First-principles data

[revTPSS] monoclinic Pb7Bi4Se13 in C2/m: unit-cell edge length a = 14.104 Å, length of lattice vector b = 4.234 Å, cell length c = 23.725 Å, beta = 96.73 deg; vs experiment: a = 13.991, b = 4.262, c = 23.432 Å (300 K, on the paper's own axes)
[PBEsol] monoclinic CaV2O6 in C2/m: enthalpy of formation = -2.65 eV/atom; vs experiment: formation enthalpy -2335.5 kJ/mol (298 K)
[B3LYP] rock-salt VO in Fm-3m: V spin moment = 2.18 Bohr magnetons
[r2SCAN] chalcopyrite CuInSe2 in I-42d: longitudinal sound velocity = 4.05 km/s, T_D = 231 K; vs experiment: longitudinal speed of sound 4.143 km/s (polycrystal, 295 K, ultrasonic pulse-echo), Debye temperature 221.9 K (chalcopyrite)
[PET-MAD, Reuss's bound at 300 K, on a structure that the potential relaxed and DFT didn't] monticellite (CaMgSiO4) in Pnma: bulk modulus B_0 = 100 GPa; vs experiment: bulk modulus 113 GPa (monticellite, single crystal, pressure derivative assumed 4, static compression XRD)
[PBE+D3] rocksalt KI: V/N = 43.0 Å³ per atom; vs experiment: volume 43.78 Å³/atom (diffraction)
[r²SCAN+rVV10] monoclinic ThC2: unit-cell edge length a = 6.711 Å, length of lattice vector b = 4.243 Å, cell length c = 6.725 Å, beta = 103.67 deg; vs experiment: a = 6.691, b = 4.231, c = 6.744 Å (monoclinic C2/c, powder, on the paper's own axes)
[LDA] orthorhombic La3CuO2S3 in Pnma: V/N = 18.1 Å³ per atom; vs experiment: volume 19.20 Å³/atom (diffraction)
[LDA] BaV2O5(SeO3) in Pnma: V/N = 13.1 Å³ per atom; vs experiment: volume 14.02 Å³/atom (296 K, diffraction)
[optB86b-vdW] orthorhombic NaMnF3 in Pnma (remark: in its own antiferromagnetic order): net magnetic moment μ = 0.00 μ_B/atom
[PBEsol] cubic YbIn3 in Pm-3m: longitudinal sound velocity = 3.29 km/s, speed of sound (shear) = 1.92 km/s, T_D = 221 K
[r2SCAN] tetragonal CsAuI3 perovskite: V/N = 42.8 Å³ per atom; vs experiment: volume 41.49 Å³/atom (297 K, diffraction)